Simulation summary

With HSE06, we obtain for Ga6Ba5O14 (Cmc21, orthorhombic) a calculated direct band gap of 4.66 eV, a mass density of 5.42 g/cm³ and a formation energy with respect to competing phases of 44 meV per atom.

Calculations on Bi2K8Te (Immm, orthorhombic) with HSE06 yield a calculated direct band gap of 0.69 eV, a mass density of 3.07 g/cm³ and a formation energy with respect to competing phases of 22 meV per atom.

With HSE06, we obtain for ordered Cd0.8Zn0.2Te (I-4, tetragonal) a calculated direct band gap of 1.69 eV. Measurements on Cd0.8Zn0.2Te (alloy, F-43m) find an optical gap of 1.57 eV (300 K, transmission cut-on energy, optical transmission).

With HSE06, we obtain for zircon-type ScAsO4 a calculated direct band gap of 5.99 eV.

With r²SCAN, we obtain for ZnMg2Se2S (Cmc21, orthorhombic) a calculated direct band gap of 3.13 eV.

Calculations on mullite-type Fe4Bi2O9 with r2SCAN+U yield a calculated direct band gap of 2.61 eV. Experiment gives Fe4Bi2O9 (Pbam) a smallest direct gap of 2.8 eV (film, optical).

Calculations on O3-TiNaO2 with r2SCAN+U yield a calculated direct band gap of 1.54 eV.

Calculations on Be2MgTe3 (Cmc21, orthorhombic) with HSE06 yield a calculated direct band gap of 3.36 eV and a calculated Eg^SOC of 2.85 eV.

Calculations on TaLi8O6 (P-1, triclinic) with HSE06 yield a calculated direct band gap of 1.81 eV and a calculated Eg^SOC of 1.70 eV.

With optB86b-vdW, we obtain for SiSe (Cmc21, orthorhombic) a calculated direct band gap of 0.77 eV.

With HSE06+D3, we obtain for Ag2ZnGeTe4 (I-4) a calculated direct band gap of 1.05 eV, a mass density of 6.17 g/cm³ and a formation energy with respect to competing phases of 20 meV per atom.

Calculations on KZnCO3F (P-6c2, hexagonal) with HSE06 yield a calculated direct band gap of 6.33 eV.

With HSE06, we obtain for ordered BeGe0.5Si0.5N2 (I-4, tetragonal) a calculated direct band gap of 4.83 eV.

Calculations on MgTiN2 (I41/amd) with HSE06 yield a calculated direct band gap of 0.76 eV, a mass density of 4.34 g/cm³ and a formation energy with respect to competing phases of 44 meV per atom.

Calculations on BiK3O4 (P-1, triclinic) with HSE06 yield a calculated direct band gap of 2.92 eV.

With HSE06, we obtain for MgSb2O6 (P-31m) a calculated direct band gap of 4.31 eV. Experimentally, MgSb2O6 (P42/mnm) has an optical gap of 4.3 eV (powder, optical).

Calculations on ordered Cd0.75Zn0.25S (I-42m, tetragonal) with HSE06 yield a calculated direct band gap of 2.36 eV.

With r2SCAN+rVV10, we obtain for CaSO4 (P6222) a calculated direct band gap of 6.43 eV.

Calculations on HfBa2S4 (I4/mmm, tetragonal) with HSE06+D3 yield a calculated direct band gap of 1.68 eV, a mass density of 5.21 g/cm³ and a formation energy with respect to competing phases of 17 meV per atom.

With HSE06, we obtain for Pt2NaSe3 (P63mc, hexagonal) a calculated direct band gap of 1.68 eV.

Calculations on Dy2Te4O11 (C2/c, monoclinic) with HSE06 (remark: 4f levels left out) yield a calculated direct band gap of 4.82 eV and a calculated Eg^SOC of 4.69 eV.

Calculations on NbTiBiO6 (Pna21, orthorhombic) with HSEsol yield a calculated direct band gap of 3.62 eV, a calculated Eg^SOC of 3.54 eV, a mass density of 6.88 g/cm³ and a formation energy with respect to competing phases of 13 meV per atom.

With HSE06, we obtain for YAg3Se3 (P-31m) a calculated direct band gap of 1.56 eV, a calculated Eg^SOC of 1.44 eV, a mass density of 6.44 g/cm³ and a formation energy with respect to competing phases of 20 meV per atom.

With HSE06, we obtain for SnSe5 (C2/m, monoclinic) a calculated direct band gap of 1.47 eV, a mass density of 5.16 g/cm³ and a formation energy with respect to competing phases of 158 meV per atom.